Volume, by material and method

Co2Sn (P63/mmc)
- calculated, r²SCAN: 13.75 Å³/atom
- calculated, GGA-PBEsol: 13.23 Å³/atom
- calculated, PET-OMat-S (machine-learned potential): 13.86 Å³/atom
- measured: 12.62 Å³/atom (diffraction)

Sc5Co4Si10 (P4/mbm)
- calculated, r²SCAN: 14.7 Å³/atom
- measured: 14.94 Å³/atom (diffraction)

C6H6AgNO3S (P21/c)
- calculated, r2SCAN+rVV10: 10.23 Å³/atom
- measured: 10.67 Å³/atom (293 K, diffraction)

Ni8Bi8SI (P4)
- calculated, r²SCAN: 23 Å³/atom
- calculated, r2SCAN+rVV10: 22.23 Å³/atom
- calculated, GGA-PBE: 23.4 Å³/atom
- measured: 22.27 Å³/atom (293 K, diffraction)

NaCl-type BaTe
- calculated, GGA-PBEsol: 41.92 Å³/atom
- calculated, PBE0: 43.72 Å³/atom
- calculated, HSE: 43.71 Å³/atom
- measured: 42.62 Å³/atom (diffraction)

szomolnokite (FeSO4·H2O) (C2/c)
- calculated, r²SCAN: 10.13 Å³/atom
- calculated, GGA-PBE: 10.68 Å³/atom
- calculated, GGA-PBEsol: 10.07 Å³/atom
- measured: 10.12 Å³/atom (298 K, diffraction)
- measured: 10.12 Å³/atom (193 K, diffraction)
- measured: 10.10 Å³/atom (113 K, diffraction)

BaPtGe3 (I4mm)
- calculated, GGA-PBE: 22.15 Å³/atom
- calculated, LDA: 20.64 Å³/atom
- calculated, GGA-PBEsol: 21.09 Å³/atom
- measured: 21.31 Å³/atom (293 K, diffraction)

blödite (Na2Mg(SO4)2·4H2O)
- calculated, r2SCAN+rVV10: 9.57 Å³/atom
- calculated, r²SCAN: 9.8 Å³/atom
- measured: 9.98 Å³/atom (diffraction)

RbBiCr4O14 (P21/c)
- calculated, r²SCAN: 15.69 Å³/atom
- measured: 15.68 Å³/atom (diffraction)

LiMnAs (P4/nmm)
- calculated, HSE: 18.25 Å³/atom
- calculated, r²SCAN: 17.41 Å³/atom
- calculated, GGA-PBE: 16.41 Å³/atom
- measured: 18.72 Å³/atom (diffraction)

C14H16S4 (P-1)
- calculated, r2SCAN+rVV10: 9.76 Å³/atom
- measured: 10.52 Å³/atom (293 K, diffraction)

Tb2Ti3Si4 (P41212)
- calculated, r²SCAN: 17.97 Å³/atom
- measured: 17.55 Å³/atom (diffraction)